First-principles data

formula & symmetry & case & functional & remark & result & observed \\
\hline
BeTi & Pm-3m & - & PET-OMat-S (machine-learned potential) & without LO-TO splitting & top optical phonon 474 cm⁻¹ & - \\
ScTaO4 & Cmmm & - & MACE-MPA-0+D3(BJ) (machine-learned potential) & - & energy of formation -3.37 eV per atom & - \\
pyrophanite (MnTiO$_{3}$) & R-3 & under biaxial strain of -1.5% in the (0001) plane & DFT (PBEsol) & - & volume 10.3 Å³ per atom & unstrained MnTiO3 (R-3): volume = 10.89 Å³/atom (diffraction) \\
orthorhombic strontium hafnium ruthenium germanide (SrHfRu$_{2}$Ge$_{2}$) & Pmn2$_{1}$ & uniaxial strain ε = +1% along [010] & DFT (PBE) & - & lattice constant a 4.421 Å; lattice constant b 7.479 Å; lattice constant c 7.116 Å; density 8.659 g/cm³; mean distance to the nearest neighbour 2.616 Å; shortest distance from Ru to its first shell of neighbours 2.495 Å & - \\
trigonal ordered WS$_{0.75}$Se$_{1.25}$ & P3m1 & under biaxial strain of -1% in the (0001) plane & DFT-LDA & - & hole mass (harmonic mean over directions) 0.969 m_e & - \\
monoclinic GeSi$_{2}$O$_{6}$ & C2 & - & PBE+D3 & - & mean electron mass 0.53 electron masses & - \\
ordered SnGePI$_{0.5}$Br$_{0.5}$ & - & 2D form, in-plane strain: +1.5%, biaxial & DFT (PBE) & - & calculated smallest direct gap 1.077 eV & - \\
Bi4SSeTe4 & C2/m & at 8 GPa & HSE06 hybrid DFT & doubtful: the gap is so narrow that the bands may be crossed or inverted & calculated band gap 0.12 eV & - \\
cubic Li3Bi & Fm-3m & - & DFT (PBEsol) & - & lowest optical phonon at the zone centre (negative if imaginary) 168.9 cm⁻¹ & - \\
monoclinic ordered Hf$_{0.5}$Zr$_{0.5}$S$_{2}$ & P2/m & - & PBE0@PBE & - & calculated smallest direct gap 2.507 eV & - \\
trigonal ordered Hg$_{0.5}$Zn$_{0.5}$Se & P3m1 & - & SevenNet-l3i5 (machine-learned potential) & - & volume 27.1 Å³ per atom & - \\
Sc3Si2N3O4 & I-4m2 & at 5 GPa & MACE-MPA-0 (machine-learned potential) & - & volume 9.6 Å³ per atom & - \\
GeSiO4 & I-4 & - & revPBE & - & volume 16.3 Å³ per atom & - \\
CrNbCSi & R3m & -1% biaxial strain in the (0001) plane & DFT (PBEsol) & - & net moment 0.07 μB per atom & - \\
orthorhombic ordered CdS$_{0.25}$Se$_{0.25}$Te$_{0.5}$ & Pmm2 & - & DFT (PBE) & - & lowest optical phonon at the zone centre (negative if imaginary) -41.38 cm⁻¹ & - \\
orthorhombic iron nickel oxide (Fe$_{2}$Ni$_{2}$O) & Cmmm & +1.5% uniaxial deformation along [001], cell otherwise fixed & DFT (PBEsol) & - & calculated band gap 0.00 eV & - \\